Calculated properties

formula; space group; case; measured; functional; remark; result
Fe₂Ti₄O; C2/m, #12; -; -; PET-OMAD-S (machine-learned potential); -; K0 166 GPa
InAu₂Sb; P2₁/m, #11; -; -; AM05; -; average DOS within approximately ±0.2 eV of the Fermi level 0.435 states/eV per atom
GaLiSiO₄; C2/m, #12; -; -; LAK; -; hole eff. mass (directional harmonic avg.) 1.695 m0
InCuSe₂; R3m, #160; -; InCuSe2 (chalcopyrite, I-42d): bulk modulus = 53.6 GPa; PET-OMat-S (machine-learned potential); -; K0 50 GPa
NbPb₂ScO₆; Pmm2, #25; -1.5% biaxial strain in the (010) plane; -; DFT-PBE; -; "strain energy per atom 3.300 meV atom⁻¹; half-trace of the in-plane stress tensor (compression negative) -2.506 GPa"
Ti₂SiO₆; C2, #5; -; -; DFT-PBE; doubtful; electron band mass 1.74 m0
chalcopyrite GaAgS₂; I-42d, #122; started as I-42d; band gap = 2.67 eV (powder, UV-visible diffuse reflectance); HSE06@PBE; -; calculated bandgap 2.17 eV
LiCuCoO2; Pnma; -; -; PBE+U; -; "a 5.884 Å; length of lattice vector b 2.955 Å; unit-cell edge length c 12.03 Å"